Simulation summary

Compound & Space group & Case & Theory & Result & experiment \\
\hline
monoclinic GaAlO3 & C2/m & +1.5% biaxial strain in the (001) plane & LAK & calculated min. direct gap 4.325 eV & GaAlO3 (alloy, R-3c): band gap = 6.45 eV (film, XPS energy-loss onset) \\
Si2 Ti1 Zr1 & Pmn21 & -3% uniaxial strain parallel to [010] & r2SCAN & volume per atom 16.0 A^3/atom & - \\
O6 Pb1 Sn1 Zr2 & P4/mmm & - & SevenNet-l3i5 (machine-learned potential) & lowest Γ-point phonon frequency excluding acoustic modes (imaginary reported as negative) -164.3 1/cm & - \\
RuNiSi & F-43m & - & SevenNet-l3i5 (machine-learned potential) & E_form -0.01 eV atom⁻¹ & - \\